First-principles data

## CoIn4 (Im-3m)
PET-OMat-S (machine-learned potential) results
speed of sound (longitudinal, polycrystalline): 3.582 km/s
vt (polycrystal): 1.857 km/s
Debye characteristic temperature from elastic data: 216.4 K

## zinc-blende HgSe (F-43m)
WC results
speed of sound (longitudinal, polycrystalline): 2.955 km/s
vt (polycrystal): 1.317 km/s
Debye characteristic temperature from elastic data: 144.0 K
expt.: Debye temperature = 151 K (from elastic constants, 10 MHz pulse-echo elastic constants)

## FePdS2 (P-6m2)
r2SCAN results
speed of sound (longitudinal, polycrystalline): 5.073 km/s
vt (polycrystal): 2.684 km/s
Debye characteristic temperature from elastic data: 354.8 K

## GeIrTa (P-43m)
PBEsol results
speed of sound (longitudinal, polycrystalline): 4.314 km/s
vt (polycrystal): 2.051 km/s
Debye characteristic temperature from elastic data: 259.7 K